When MgHfZr2 [P4/mmm, tetragonal] is calculated with r²SCAN, the mean atomic volume is 23 Å³ per atom.

We ran r²SCAN+U on Mn2PaF11 [C2/c] and found that its mean atomic volume is 14 Å³ per atom.

In the lab, LaRhO3 (Pnma) shows a volume of 12.43 Å³/atom (294 K, diffraction). When LaRhO3 [Imma] is calculated with r²SCAN, the mean atomic volume is 12 Å³ per atom.

As measured, C16H20N2O8 (P-1) has a volume of 8.92 Å³/atom (293 K, diffraction). We ran r²SCAN+rVV10 on C16H20N2O8 [P-1, triclinic] and found that its mean atomic volume is 8 Å³ per atom.

We ran r²SCAN+rVV10 on Rb2SrSnBr6 [P21/c, monoclinic] and found that its mean atomic volume is 37 Å³ per atom.

When In3Ti2Cl9 [Cmc21, orthorhombic] is calculated with r²SCAN+U+rVV10, the mean atomic volume is 26 Å³ per atom.

We ran r²SCAN on Ru2InSn [P4/mmm, tetragonal] and found that its mean atomic volume is 16 Å³ per atom.

We ran r²SCAN+rVV10 on Ca5LaTe6 [C2/m, monoclinic] and found that its mean atomic volume is 32 Å³ per atom.